First-principles data

rhombohedral FeCo₂Ni₂ (space group R3m, #160) was studied in MACE-MPA-0 (machine-learned potential), where its cell volume per atom equals 11.2 Å3/atom. Zr2Ru3NiSi2Ge (space group Amm2) was studied in BEEF-vdW, where its cell volume per atom equals 15.4 Å3/atom. ScTlSe2O8 (space group P-3m1) was studied in BLYP, where its cell volume per atom equals 18.7 Å3/atom. Co4Al3Ge (space group P4/mmm) (at 10 GPa) was studied in GGA-PBEsol, where its cell volume per atom equals 10.9 Å3/atom. tetragonal ZrPt₅Ag₂ (space group I4/mmm, #139) was studied in r²SCAN, where its cell volume per atom equals 16.3 Å3/atom. In the lab, unstrained CdO (Fm-3m) shows a volume of 12.95 Å³/atom (diffraction). wurtzite CdO (space group P63mc) (+2% uniaxial strain along [11-20]) was studied in DFT-LDA, where its cell volume per atom equals 15.4 Å3/atom. Within EAM (force field), triclinic CuNiPt₂ (space group P1̄, #2) is found to have a cell volume per atom of 12.7 Å3/atom. cubic TiNb₁₅ (space group Pm3̄m, #221) (under biaxial strain of +0.8% in the (110) plane) was studied in HSE, where its cell volume per atom equals 17.8 Å3/atom. tetragonal CaSc₂Pt₃ (space group P4/mmm, #123) was studied in MACE-MPA-0 (machine-learned potential), where its cell volume per atom equals 19.1 Å3/atom. Ta9Cu (space group Cmmm) (at 3 GPa) was studied in PET-OMAD-S (machine-learned potential), where its cell volume per atom equals 16.8 Å3/atom. Within r²SCAN, trigonal MgHg₄S₅ (space group P3m1, #156) is found to have a cell volume per atom of 25.5 Å3/atom. trigonal SbS (space group P3̄m1, #164) was studied in optB88-vdW, where its cell volume per atom equals 26.5 Å3/atom. tetragonal LaCoSn₆ (space group P4/mmm, #123) was studied in r2SCAN+rVV10, where its cell volume per atom equals 25.9 Å3/atom. trigonal NbWCo₁₀ (space group P312, #149) (at 1.5 GPa) was studied in r²SCAN, where its cell volume per atom equals 11.5 Å3/atom. monoclinic CBr₃F₃Ge (space group C2/m, #12) (at 1 GPa) was studied in rVV10, where its cell volume per atom equals 21.9 Å3/atom. monoclinic CuHg₂GaSe₄ (space group Cm, #8) was studied in r²SCAN, where its cell volume per atom equals 25.5 Å3/atom. Within GGA-PBEsol, orthorhombic LaRuSi₂ (space group Cmcm, #63) is found to have a cell volume per atom of 18.7 Å3/atom. Within r²SCAN, tetragonal Li₂SrGeSe₄ (space group I4̄2m, #121) (at 1 GPa) is found to have a cell volume per atom of 23.7 Å3/atom. cubic TiMnCoSn (space group F4̄3m, #216) was studied in BEEF-vdW, where its cell volume per atom equals 14.1 Å3/atom. Within r²SCAN, monoclinic Ni₃Si₄ (space group C2/m, #12) is found to have a cell volume per atom of 12.5 Å3/atom. Within Stillinger-Weber (force field), tetragonal Cd₅SeTe₄ (space group I4̄, #82) is found to have a cell volume per atom of 32.6 Å3/atom. tetragonal Ti₁₀Mn₈FeCo (space group I4/mmm, #139) was studied in r²SCAN (remark: doubtful: the cells may be in different spin or electronic states, so their differences needn't come from the stated change), where its cell volume per atom equals 12.9 Å3/atom. Within GGA-PBEsol, tetragonal Ta₂Ag₃ (space group I4/mmm, #139) is found to have a cell volume per atom of 16.8 Å3/atom. tetragonal Cd₂Zn₃Se₅ (space group I4̄m2, #119) was studied in Stillinger-Weber (force field), where its cell volume per atom equals 24.6 Å3/atom.